| formula | space group | case | theory | remark | result | lab value |
|---|---|---|---|---|---|---|
| Zn5Se4Te | I-4m2, #119 | (100) plane strained biaxially by +1% | Stillinger-Weber (force field) | - | volume 24.3 Å³/atom | - |
| Sb2Te3 | Fdd2, #43 | - | GGA-PBEsol | doubtful: it relaxed to a cell whose proportions differ from the given one's by over 8% | calculated band gap 0.00 eV | Sb2Te3 (R-3m): band gap 0.28 eV |
| GeTiO4 | Cmmm | - | GGA-PBEsol | - | volume 9.9 Å³/atom | - |
| fluorite-type YH2 | - | - | r²SCAN | - | volume 11.7 Å³/atom | volume 12.02 Å³/atom (diffraction) |
| TaRhIr2 | P4/mmm, #123 | - | TM | - | volume 14.6 Å³/atom | - |
| rock-salt ZrN | Fm-3m | +0.8% biaxial strain in the (110) plane | OFR2 | - | density of states within about 0.2 eV of the Fermi level 0.335 states/eV per atom; mean Fermi velocity 10.04 10⁵ m/s; energy relative to the unstrained cell 2.078 meV/atom; mean in-plane stress, positive in tension 3.847 GPa | - |
| La5Te | P4/mmm, #123 | same cell size and shape as Y5Te | GGA-PBEsol | - | resistivity times mean free path, ρλ (along c) 15.28 10⁻¹⁶ Ω m² | - |
| NaLiH2S2 | C2, #5 | - | HSE | - | calculated smallest direct gap 4.510 eV; hole mass (harmonic mean over directions) 1.643 m_e | - |
| Mo4GaGe | P4/mmm | - | r²SCAN | - | volume 15.2 Å³/atom | - |
| In7As4Sb3 | R3m, #160 | - | DFT-LDA | doubtful: it includes the strain energy of another functional's geometry | formation energy -0.14 eV/atom | - |
| LiTaIrAl | F-43m, #216 | at 4 GPa | HSE | - | calculated band gap 1.05 eV | - |
| Hf3SeS5 | R3, #146 | - | optB88-vdW | without LO-TO splitting | highest zone-center phonon frequency 322 cm-1 | - |
| rocksalt ScN | - | (110) plane strained biaxially by +3% | optB88-vdW | - | lowest optical phonon at the zone centre (negative if imaginary) 190.9 cm⁻¹ | - |
| Ca2HfNbN4 | P2/m | - | r²SCAN | - | density of states within about 0.2 eV of the Fermi level 0.217 states/eV per atom | - |
| Hf2InC | R3m | - | r²SCAN | - | resistivity from phonons at 300 K (in the basal plane) 8.736 μΩ cm; resistivity from phonons at 300 K (along c) 87.77 μΩ cm; electron-phonon coupling constant λ 0.157; electrons' mean free path at 300 K 19.88 nm | Hf2InC (211 MAX phase, P63/mmc): resistivity 55 μΩ cm (300 K); Hf2InC (P63/mmc): resistivity 20 μΩ cm (polycrystal, 295 K) |
| NaNO2 | Amm2, #38 | - | PBEsol+D3 | - | volume 12.8 Å³/atom | NaNO2 (Imm2): volume 13.00 Å³/atom (30 K, diffraction) |